Computed values

rev-vdW-DF2 gives zinc-blende PbSe a density of 5.935 g/cm³, an average nearest-neighbor distance of 2.963 Å, a lattice parameter a of 6.842 Å and a shortest Pb nearest-neighbor distance of 2.963 Å. As measured, PbSe (Fm-3m) has a density of 8.1 g/cm³ (300 K).

PBE gives O$_{6}$SnSrTi$_{2}$ (space group I-42m) a density of 5.420 g/cm³, an average nearest-neighbor distance of 2.106 Å, a lattice parameter a of 5.549 Å, a lattice parameter c of 7.923 Å and a ⟨d$_{NN}$⟩ (Sn site, 8-fold coordination) of 2.690 Å.

r²SCAN+D3(BJ) predicts that HfPtS$_{4}$ (space group P2/m) has a density of 6.747 g/cm³, an average nearest-neighbor distance of 2.439 Å, a lattice parameter a of 5.783 Å, a unit cell dimension b of 3.594 Å, a lattice parameter c of 5.945 Å and an angle between the a and c axes of the conventional cell of 91.66 deg.

PBE predicts that L12 ScAl3 (space group Pm-3m) (+0.75% biaxial strain in the (001) plane) has a density of 2.987 g/cm³, an average nearest-neighbor distance of 2.909 Å, a min. Sc–1NN distance of 2.909 Å, a longest Sc bond length in the first coordination shell of 2.925 Å and a lattice strain perpendicular to the (001) planes of -0.371 %. In the lab, unstrained ScAl3 (Pm-3m) shows a density of 3.032 g/cm³ (X-ray density).

PBE gives BaSi2 (space group I41/amd) a density of 4.161 g/cm³, an average nearest-neighbor distance of 2.674 Å, a lattice parameter a of 4.668 Å, a lattice parameter c of 14.17 Å and a ⟨d$_{NN}$⟩ (Ba site, 12-fold coordination) of 3.444 Å. In experiments on BaSi2 (orthorhombic BaSi2 type, Pnma), the density is 3.54 g/cm³.

PBE predicts that ordered Ba$_{0.5}$Sr$_{0.5}$NbO$_{3}$ (space group P4/mmm) has a density of 6.150 g/cm³, an average nearest-neighbor distance of 2.205 Å, a lattice parameter a of 4.091 Å, a lattice parameter c of 8.178 Å and a ⟨d$_{NN}$⟩ (Nb site, 6-fold coordination) of 2.045 Å.

PBE+D3(BJ) predicts that NbSSe (space group P-3m1) has a density of 5.658 g/cm³, an average nearest-neighbor distance of 2.505 Å, a lattice parameter a of 3.367 Å, a lattice parameter c of 12.19 Å and a ⟨d$_{NN}$⟩ (Nb site, 6-fold coordination) of 2.530 Å.

PBE gives Ag$_{2}$CoSn (space group Pm) a density of 9.392 g/cm³, an average nearest-neighbor distance of 2.721 Å, a lattice parameter a of 5.189 Å, a unit cell dimension b of 4.524 Å, a lattice parameter c of 5.931 Å and an angle between the a and c axes of the conventional cell of 92.33 deg.

r2SCAN predicts that BiCu$_{6}$In (space group Pmm2) has a density of 9.807 g/cm³, an average nearest-neighbor distance of 2.581 Å, a lattice parameter a of 4.242 Å, a unit cell dimension b of 5.520 Å, a lattice parameter c of 5.098 Å and a ⟨d$_{NN}$⟩ (In site, 12-fold coordination) of 2.796 Å.

PBEsol gives ordered Cd$_{0.25}$Zn$_{0.75}$O (space group P3m1) a density of 6.018 g/cm³, an average nearest-neighbor distance of 1.988 Å, a lattice parameter a of 3.299 Å, a lattice parameter c of 10.90 Å and a ⟨d$_{NN}$⟩ (Cd site, 4-fold coordination) of 2.163 Å.

PBEsol gives ilmenite-type GeMnO$_{3}$ (space group R-3) a density of 5.621 g/cm³, an average nearest-neighbor distance of 1.919 Å, a lattice parameter a of 5.010 Å, a lattice parameter c of 14.31 Å and a ⟨d$_{NN}$⟩ (Ge site, 6-fold coordination) of 1.917 Å. Experiment gives it a = 5.015, c = 14.331 Å (ilmenite). Experiment gives GeMnO3 (orthopyroxene (enstatite type), Pbca) a density of 4.777 g/cm³ (X-ray lattice constants).

PBEsol gives FeMn$_{2}$Pd (space group P4/mmm) a density of 9.031 g/cm³, an average nearest-neighbor distance of 2.492 Å, a lattice parameter a of 2.892 Å, a lattice parameter c of 5.983 Å and a ⟨d$_{NN}$⟩ (Pd site, 8-fold coordination) of 2.626 Å.

r2SCAN gives ordered Mg$_{0.5}$Cd$_{0.5}$S (space group P4/mmm) a density of 4.356 g/cm³, an average nearest-neighbor distance of 2.674 Å, a lattice parameter a of 3.782 Å, a lattice parameter c of 5.353 Å and a ⟨d$_{NN}$⟩ (Cd site, 6-fold coordination) of 2.675 Å.

LDA predicts that AlN (space group F-43m) has a density of 3.306 g/cm³, an average nearest-neighbor distance of 1.884 Å, a lattice parameter a of 4.351 Å and a shortest Al nearest-neighbor distance of 1.884 Å. Measurements on it find a = 4.36 Å (zincblende). Measurements on AlN (phase not stated) find a density of 3.26 g/cm³ (298 K, hexagonal).

LDA gives HfTiO4 (space group P21/c) a density of 7.256 g/cm³, an average nearest-neighbor distance of 1.955 Å, a lattice parameter a of 5.547 Å, a unit cell dimension b of 4.685 Å, a lattice parameter c of 5.564 Å and an angle between the a and c axes of the conventional cell of 113.2 deg. In experiments on HfTiO4 (Pbcn), the density is 7.21 g/cm³.

PBE predicts that C$_{5}$Si$_{4}$Ta (space group R3m) has a density of 5.211 g/cm³, an average nearest-neighbor distance of 1.922 Å, a lattice parameter a of 3.140 Å, a lattice parameter c of 39.57 Å and a ⟨d$_{NN}$⟩ (Ta site, 4-fold coordination) of 2.076 Å.

PBEsol gives MgS$_{6}$Sr$_{2}$W (space group I4/m) a density of 4.472 g/cm³, an average nearest-neighbor distance of 2.503 Å, a lattice parameter a of 6.528 Å, a lattice parameter c of 10.04 Å and a ⟨d$_{NN}$⟩ (S site, 2-fold coordination) of 2.441 Å.

PBEsol gives Ga$_{4}$NP$_{3}$ (space group P-43m) a density of 4.548 g/cm³, an average nearest-neighbor distance of 2.154 Å, a lattice parameter a of 5.203 Å and a ⟨d$_{NN}$⟩ (N site, 4-fold coordination) of 2.049 Å.

PBEsol gives HfO$_{4}$Si (space group Cmmm) a density of 7.414 g/cm³, an average nearest-neighbor distance of 1.848 Å, a lattice parameter a of 6.329 Å, a unit cell dimension b of 6.502 Å, a lattice parameter c of 2.945 Å and a ⟨d$_{NN}$⟩ (Hf site, 6-fold coordination) of 2.049 Å. When HfO4Si (phase not stated) is measured, the density is 6.97 g/cm³.

PBE gives AsAuCu$_{2}$Se$_{4}$ (space group P-42m) a density of 6.267 g/cm³, an average nearest-neighbor distance of 2.457 Å, a lattice parameter a of 5.776 Å, a lattice parameter c of 5.678 Å and a ⟨d$_{NN}$⟩ (Se site, 4-fold coordination) of 2.489 Å.

LDA predicts that Cl$_{3}$Cs$_{5}$Se (space group P-62m) has a density of 2.925 g/cm³, an average nearest-neighbor distance of 3.275 Å, a lattice parameter a of 10.83 Å, a lattice parameter c of 4.751 Å and an average distance from the Cs site to its first coordination shell of 3.328 Å.

PBEsol gives Cd$_{2}$MgO$_{3}$ (space group Cmc2$_{1}$) a density of 5.628 g/cm³, an average nearest-neighbor distance of 2.044 Å, a lattice parameter a of 10.54 Å, a unit cell dimension b of 6.077 Å, a lattice parameter c of 5.476 Å and a ⟨d$_{NN}$⟩ (Cd site, 4-fold coordination) of 2.204 Å.

PBEsol gives AuNi3In2 (space group P-6m2) a density of 10.25 g/cm³, an average nearest-neighbor distance of 2.568 Å, a lattice parameter a of 5.117 Å, a lattice parameter c of 4.307 Å and a ⟨d$_{NN}$⟩ (Au site, 9-fold coordination) of 2.722 Å.

PBE+D3(BJ) gives In2S3 (space group R-3m) a density of 4.898 g/cm³, an average nearest-neighbor distance of 2.583 Å, a lattice parameter a of 3.810 Å, a lattice parameter c of 26.36 Å and a ⟨d$_{NN}$⟩ (In site, 6-fold coordination) of 2.674 Å. In the lab, In2S3 (β, I41/amd) shows a density of 4.61 g/cm³.

rVV10 predicts that BiGa$_{2}$I (space group P3m1) has a density of 5.365 g/cm³, an average nearest-neighbor distance of 2.816 Å, a lattice parameter a of 4.385 Å, a lattice parameter c of 35.34 Å and a ⟨d$_{NN}$⟩ (Bi site, 3-fold coordination) of 2.771 Å.

rev-vdW-DF2 gives Ge$_{2}$OS (space group P-4m2) a density of 4.433 g/cm³, an average nearest-neighbor distance of 2.357 Å, a lattice parameter a of 4.137 Å, a lattice parameter c of 4.232 Å and a ⟨d$_{NN}$⟩ (Ge site, 4-fold coordination) of 2.357 Å.

PBEsol gives LuMgOsY (space group F-43m) (-0.8% uniaxial strain parallel to [110]) a density of 9.637 g/cm³, an average nearest-neighbor distance of 2.978 Å, a min. Os–1NN distance of 2.975 Å, a longest Os bond length in the first coordination shell of 3.008 Å and an average Poisson strain of 0.297 %.

PBE predicts that Cu$_{3}$Ru (space group Pmmm) has a density of 9.665 g/cm³, an average nearest-neighbor distance of 2.512 Å, a lattice parameter a of 2.512 Å, a unit cell dimension b of 3.759 Å, a lattice parameter c of 5.307 Å and a ⟨d$_{NN}$⟩ (Ru site, 12-fold coordination) of 2.619 Å.

PBEsol gives body-centered cubic Ni a density of 9.329 g/cm³, an average nearest-neighbor distance of 2.385 Å, a lattice parameter a of 2.754 Å and a ⟨d$_{NN}$⟩ (Ni site, 8-fold coordination) of 2.385 Å. In experiments on Ni (Im-3m), a = 2.82 Å (film, 3.5 nm, grazing-angle XRD). In experiments on Ni (fc cubic, Fm-3m), the density is 8.91 g/cm³ (293 K).

rev-vdW-DF2 predicts that BN$_{2}$Sb (space group P-3m1) has a density of 4.728 g/cm³, an average nearest-neighbor distance of 1.840 Å, a lattice parameter a of 2.859 Å, a lattice parameter c of 15.94 Å and a ⟨d$_{NN}$⟩ (Sb site, 3-fold coordination) of 2.030 Å.

PBEsol predicts that Co$_{2}$NiRu (space group P4/mmm) has a density of 10.38 g/cm³, an average nearest-neighbor distance of 2.499 Å, a lattice parameter a of 3.556 Å, a lattice parameter c of 3.514 Å and a ⟨d$_{NN}$⟩ (Co site, 12-fold coordination) of 2.504 Å.

r2SCAN gives Al$_{2}$LaLuO$_{6}$ (space group I-42m) a density of 7.411 g/cm³, an average nearest-neighbor distance of 1.991 Å, a lattice parameter a of 5.254 Å, a lattice parameter c of 7.529 Å and a ⟨d$_{NN}$⟩ (Lu site, 12-fold coordination) of 2.644 Å.